Simulation summary

Q: What does r²SCAN give for La2Cu4Zn3In (P-4m2)?
A: The D(E) averaged from about 0.4 eV below to about 0.4 eV above EF is 0.629 states/eV per atom.

Q: What does AM05 give for Cu3AgHf2P4 (#8)?
A: The D(E) averaged from about 0.4 eV below to about 0.4 eV above EF is 0.158 states/eV per atom.

Task: estimate the HSE06 result for Zr2W2C3 (#166).
Answer: D(E) averaged from about 0.4 eV below to about 0.4 eV above EF 0.246 states/eV per atom

Task: estimate the HISS result for CrB-type yttrium monosilicide (#63).
Answer: D(E) averaged from about 0.4 eV below to about 0.4 eV above EF 0.398 states/eV per atom

Task: estimate the HISS result for Nb substituting for Ni in L10 NiPt (P4/mmm) (1 in 16) (remark: doubtful: the run may have ended in a false, metastable or unconverged electronic or spin state).
Answer: D(E) averaged from about 0.4 eV below to about 0.4 eV above EF 0.294 states/eV per atom, DOS spin polarization near EF -32.17 %, net spin magnetic moment per cell 22.97 μB and highest spin moment of any atom 1.407 μB

Q: What does PBEsol give for a Pt_Nb[0] center in Nb3Mo3PtAl (#146) (32-atom supercell)?
A: The D(E) averaged from about 0.4 eV below to about 0.4 eV above EF is 0.927 states/eV per atom.

Q: What does SCAN give for ZrAgPdSn (#216)?
A: The D(E) averaged from about 0.4 eV below to about 0.4 eV above EF is 0.352 states/eV per atom.

Q: What does LDA give for a Pb_Mg center in MgZnGaAl2 (#107) (1 in every 5 substituted)?
A: The D(E) averaged from about 0.4 eV below to about 0.4 eV above EF is 0.264 states/eV per atom.

Task: estimate the HSE06 result for a Cd_In center (next to 1 Ag, 6 In and 4 Ni) in Ni5AgIn9 (#157) (x_Cd = 11.1%).
Answer: D(E) averaged from about 0.4 eV below to about 0.4 eV above EF 0.262 states/eV per atom

Q: What does r²SCAN give for a Ba_Sr center in Sr2PtNiO6 (#148) (1 in every 6 substituted) (remark: doubtful: the cell isn't fully relaxed)?
A: The D(E) averaged from about 0.4 eV below to about 0.4 eV above EF is 0.546 states/eV per atom, the DOS spin polarization near EF is -58.53 %, the net spin magnetic moment per cell is 12 μB and the highest spin moment of any atom is 1.786 μB.

Q: What does HSE06 give for an In_Sn center in PdAgSn4 (#123) (1 in every 16 substituted)?
A: The D(E) averaged from about 0.4 eV below to about 0.4 eV above EF is 0.377 states/eV per atom.

Task: estimate the WC result for Y3Pt2Ag3 (P-62m).
Answer: D(E) averaged from about 0.4 eV below to about 0.4 eV above EF 0.579 states/eV per atom

Task: estimate the LDA result for a neutral Si-on-Ge antisite (6-fold site) in ZrNi3Ge2Si2 (Pm) (32-atom cell).
Answer: D(E) averaged from about 0.4 eV below to about 0.4 eV above EF 0.428 states/eV per atom

Q: What does SCAN+rVV10 give for β-niobium subcarbide (#162)?
A: The D(E) averaged from about 0.4 eV below to about 0.4 eV above EF is 0.435 states/eV per atom.

Task: estimate the r2SCAN+rVV10 result for a V_Co[0] center (12-fold site) in Co9B2Si4 (#121) (30-atom supercell).
Answer: D(E) averaged from about 0.4 eV below to about 0.4 eV above EF 0.548 states/eV per atom, DOS spin polarization near EF -24.09 %, net spin magnetic moment per cell 11.08 μB and highest spin moment of any atom 1.032 μB

Q: What does PBEsol give for a V_Ga[0] center (6-fold site) in YPtGa4 (#11) (24-atom supercell)?
A: The D(E) averaged from about 0.4 eV below to about 0.4 eV above EF is 0.307 states/eV per atom.

Q: What does r2SCAN+SOC give for a neutral Ga-on-Zn antisite (4-fold site) in Ba2Pd4Zn3Ga (P-4m2) (30-atom cell)?
A: The D(E) averaged from about 0.4 eV below to about 0.4 eV above EF is 0.445 states/eV per atom.

When Fe3Ga (Fm-3m) is measured, the ordered moment is 1.7 μB (for Fe).
Task: estimate the MS-PBEl result for L12 Fe3Ga (#221).
Answer: D(E) averaged from about 0.4 eV below to about 0.4 eV above EF 0.485 states/eV per atom, DOS spin polarization near EF -39.56 % and highest spin moment of any atom 2.441 μB

Q: What does MS-PBEl give for V7Ge (#200)?
A: The D(E) averaged from about 0.4 eV below to about 0.4 eV above EF is 1.018 states/eV per atom.

Task: estimate the PBEsol result for Pd5Sn2 (Ibam).
Answer: D(E) averaged from about 0.4 eV below to about 0.4 eV above EF 0.393 states/eV per atom

Q: What does PBEsol give for Ba2Bi (#139)?
A: The D(E) averaged from about 0.4 eV below to about 0.4 eV above EF is 0.725 states/eV per atom.

Task: estimate the PBEsol result for a neutral Si vacancy (site 1 of 2) in SnSi3C2Ge2 (Fmm2) (32-atom cell).
Answer: D(E) averaged from about 0.4 eV below to about 0.4 eV above EF 0.272 states/eV per atom

Q: What does LDA give for a Ru_Cr center (12-fold site) in delta-chromium metal (1 in every 32 substituted)?
A: The D(E) averaged from about 0.4 eV below to about 0.4 eV above EF is 0.921 states/eV per atom.

Q: What does HSE03 give for a neutral Ta vacancy in Ta4WRu3 (I4/mmm) (32-atom cell)?
A: The D(E) averaged from about 0.4 eV below to about 0.4 eV above EF is 0.413 states/eV per atom.